Calculated properties

When 8H-ZnS (at 6 gigapascals) is calculated with LDA, the cell volume per atom is 17.8 Å^3/atom. In experiments on ZnS (8-layer polytype, P63mc) at ambient pressure, the volume is 19.71 Å³/atom (diffraction).
When In2PSb (space group R3m) (at 8 GPa) is calculated with PET-MAD-S 1.6 (machine-learned potential), the cell volume per atom is 26.7 Å^3/atom.
We ran WC on TiMo intermetallic (space group Pm3̄m, No. 221) and found that its cell volume per atom is 15.3 Å^3/atom.
When ordered In₀.₂₅Ga₀.₇₅As₀.₅Sb₀.₅ (space group Amm2, No. 38) is calculated with PET-OMat-S (machine-learned potential), the cell volume per atom is 28.4 Å^3/atom.
When TlPbV2F9 (space group C2/c) is calculated with PBE+U, the cell volume per atom is 15.5 Å^3/atom.
We ran PBE+D2 on MoSi2 (space group P6/mmm) and found that its cell volume per atom is 13.7 Å^3/atom. Experimentally, MoSi2 (I4/mmm) has a volume of 13.42 Å³/atom (diffraction).
When Pd₆Ge₂Si (space group P6̄, No. 174) is calculated with PBEsol, the cell volume per atom is 14.5 Å^3/atom.
We ran MACE-MPA-0 (machine-learned potential) on lithium hafnium oxide (Li₂HfO₃) (space group Immm, No. 71) and found that its cell volume per atom is 10.0 Å^3/atom.
When ordered KTa₀.₅Nb₀.₅S₃ (space group Fm3̄m, No. 225) is calculated with PBE, the cell volume per atom is 23.1 Å^3/atom.
When ordered NaCl₀.₅I₀.₅ (space group R3̄m, No. 166) is calculated with RPBE, the cell volume per atom is 31.0 Å^3/atom.
When monoclinic ZrO2 (space group P21/c) (-4.5% biaxial strain in the (001) plane) is calculated with PBEsol, the cell volume per atom is 11.1 Å^3/atom. Experiment gives unstrained ZrO2 (P21/c) a volume of 11.88 Å³/atom (diffraction).
We ran PET-MAD-S 1.6 (machine-learned potential) on TiTa2W3 (space group P2/m) and found that its cell volume per atom is 16.6 Å^3/atom.
When rhombohedral Sb (space group R-3m) is calculated with PBEsol, the cell volume per atom is 29.9 Å^3/atom. In the lab, Sb (R-3m) shows a volume of 29.96 Å³/atom (4 K, diffraction).
We ran PBEsol on ScIn3O6 (space group R3) and found that its cell volume per atom is 12.4 Å^3/atom.
We ran PBEsol on cesium copper niobium selenide (Cs₂CuNbSe₄) (space group Fddd, No. 70) (uniaxial [001] strain of +1.5%) and found that its cell volume per atom is 32.9 Å^3/atom. Experiment gives unstrained Cs2CuNbSe4 (Fddd) a volume of 33.39 Å³/atom (293 K, diffraction).
When Li3AsO4 (space group Pmn21) (+0.5% biaxial strain in the (001) plane) is calculated with PBE, the cell volume per atom is 10.9 Å^3/atom.
We ran MACE-MPA-0 (machine-learned potential) on PbSnSTe (space group P2/m, No. 10) and found that its cell volume per atom is 30.1 Å^3/atom.
When PtIn₂ intermetallic (space group Fm3̄m, No. 225) is calculated with PET-MAD-S 1.6 (machine-learned potential), the cell volume per atom is 21.9 Å^3/atom. Measurements on it find a volume of 21.48 Å³/atom (diffraction).
We ran PET-OMAD-S (machine-learned potential) on ordered In₀.₂₅Al₀.₇₅N (space group Cm, No. 8) (uniaxial [001] strain of +0.5%) and found that its cell volume per atom is 11.7 Å^3/atom.
When Pb2MgSe2Te (space group Immm) is calculated with MACE-MPA-0 (machine-learned potential), the cell volume per atom is 28.9 Å^3/atom.
When Li3N (space group P6/mmm) (+1% biaxial strain in the (0001) plane) is calculated with MACE-MPA-0 (machine-learned potential), the cell volume per atom is 11.1 Å^3/atom. In experiments on unstrained Li3N (P6/mmm), the volume is 11.36 Å³/atom (diffraction).
We ran PBEsol on NbWGeSi₃ (space group Amm2, No. 38) ((100) biaxial strain, ε = +2.4%) and found that its cell volume per atom is 14.9 Å^3/atom.
We ran PBE on CoP₃ skutterudite and found that its cell volume per atom is 14.4 Å^3/atom. In experiments on it, the volume is 14.33 Å³/atom (diffraction).
We ran PBEsol on WTaO4 (space group I-4m2) (at 12 GPa) and found that its cell volume per atom is 10.6 Å^3/atom.
We ran GFN1-xTB (tight binding) on CuPt-ordered InAlP2 (space group R3m) and found that its cell volume per atom is 23.8 Å^3/atom.
When yttrium niobium oxide (YNbO₄) (space group Cmmm, No. 65) is calculated with MACE-MPA-0 (machine-learned potential), the cell volume per atom is 13.8 Å^3/atom. As measured, YNbO4 (C2/c) has a volume of 12.36 Å³/atom (diffraction).
We ran PBE+D3(BJ) on ordered NbS₀.₂₅Se₁.₇₅ (space group P3m1, No. 156) and found that its cell volume per atom is 20.3 Å^3/atom.
We ran PBEsol on CaAg₂GeO₄ (space group I4̄2m, No. 121) (uniaxial [100] strain of +1.6%) and found that its cell volume per atom is 15.0 Å^3/atom.
When PbRuO3 (space group Pm-3m) is calculated with PBEsol (remark: doubtful), the cell volume per atom is 12.1 Å^3/atom.
We ran GFN1-xTB (tight binding) on B₆N₅Sb (space group R32, No. 155) and found that its cell volume per atom is 10.7 Å^3/atom.
When Ga₂ScBN₄ (space group Cm, No. 8) is calculated with MACE-MPA-0 (machine-learned potential), the cell volume per atom is 10.7 Å^3/atom.
When ordered In₀.₂₅Ga₀.₂₅Al₀.₅N (space group P6̄m2, No. 187) is calculated with r2SCAN+D3(BJ)-ATM+SOC, the cell volume per atom is 11.5 Å^3/atom.